DFT results

| Formula | Symmetry | System | Theory | Volume [Å³ per atom] | lab value |
|---|---|---|---|---|---|
| Li<sub>2</sub>BaCd<sub>2</sub>Ge<sub>2</sub> | R-3m | - | CHGNet 0.3.0 (machine-learned potential) | 24 | - |
| Mg<sub>5</sub>ZnS<sub>2</sub>Te<sub>4</sub> | P3m1 | - | PET-MAD-S 1.6 (machine-learned potential) | 29 | - |
| RbKMgSnTe<sub>4</sub> | I222 | - | DFT (LDA) | 32 | - |
| ordered Sc<sub>0.5</sub>Ga<sub>0.5</sub>N | P3m1 | - | DFT (PBEsol) | 13 | - |
| KSmO<sub>2</sub> | R-3m | +2.25% [11-20] uniaxial strain | DFT (PBEsol) | 17 | - |
| IrNiSi<sub>4</sub> | R-3m | +0.8% [0001] uniaxial strain | PET-OMAD-S (machine-learned potential) | 14 | - |
| Ba2Ta3O8 | C2/m | - | DFT (PBEsol) | 15 | - |
| WRu<sub>3</sub> | Pm-3m | - | LAK | 15 | - |
| Cd3Hg2ZnTe6 | P3m1 | - | hybrid DFT (HSE06) | 34 | - |
| ordered Ga<sub>0.5</sub>Al<sub>0.5</sub>P | P3m1 | - | DFT (PBEsol) | 20 | - |
| Zr<sub>8</sub>Zn<sub>2</sub>GaPd | P422 | - | PET-OMat-S (machine-learned potential) | 20 | - |
| CdSc2Ni | P4/mmm | - | BEEF-vdW | 19 | - |
| SrLiAs | P63/mmc | - | DFT (r2SCAN) | 24 | SrLiAs (Pnma): volume = 23.13 Å³/atom (295 K, diffraction) |
| Cr3Co | Pm-3n | - | MS-PBEl | 11 | - |
| Ca2HfO4 | I4/mmm | - | DFT (LDA) | 14 | - |
| NaHg<sub>2</sub>GaS<sub>4</sub> | I-42m | biaxially strained by +2.25% in the (001) plane | DFT (r2SCAN) | 25 | - |
| La<sub>4</sub>PtO<sub>8</sub> | Cmmm | at a pressure of 3 GPa | r²SCAN+D3(BJ)-ATM | 14 | - |
| Rh<sub>2</sub>ZnCoBi<sub>8</sub> | I4/mmm | - | DFT (r2SCAN) | 25 | - |
| Rb<sub>2</sub>LiAlH<sub>6</sub> | Fm-3m | - | DFT (LDA) | 12 | - |
| NiCu2Mn2O6 | R3 | - | DFT (PBEsol) | 10 | - |
| ordered SnSe<sub>0.5</sub>Te<sub>0.5</sub> | Pmn2<sub>1</sub> | +1.6% [100] uniaxial strain | r²SCAN+rVV10 | 30 | - |
| ordered GeS<sub>0.4</sub>Se<sub>0.4</sub>Te<sub>0.2</sub> | R3m | - | PET-OMat-S (machine-learned potential) | 24 | - |
| InGa<sub>2</sub>Al<sub>3</sub>As<sub>6</sub> | R3 | - | DFT (LDA) | 23 | - |
| defect chalcopyrite mercury selenogallate | - | - | PET-OMat-S (machine-learned potential) | 27 | - |
| SO3 | P21/c | -1% uniaxial strain along [001] | r²SCAN+D3(BJ) | 13 | unstrained SO3 (P21/c): volume = 13.78 Å³/atom (diffraction) |
| Ti<sub>3</sub>MoAl<sub>2</sub> | P-3m1 | -0.75% [0001] uniaxial strain | PET-OMAD-S (machine-learned potential) | 16 | - |
| NbMo<sub>15</sub> | Pm-3m | - | PET-OMAD-S (machine-learned potential) | 15 | - |
| Au<sub>2</sub>Ga | P6<sub>3</sub>/mmc | - | DFT (PBEsol) | 17 | Au2Ga (Cmc21): volume = 16.81 Å³/atom (diffraction) |
| NiAgCu<sub>2</sub> | P2/m | biaxially strained by +1% in the (100) plane | SCAN | 13 | - |
| TaMo<sub>3</sub>Ru<sub>10</sub>Co<sub>2</sub> | I4/mmm | at a pressure of 5 GPa | N12 | 13 | - |
| Au<sub>2</sub>SnBi | Cm | - | DFT (r2SCAN) | 24 | - |
| Ga7AlSe5S3 | P3m1 | at 3 GPa | HSE06+D3 | 22 | - |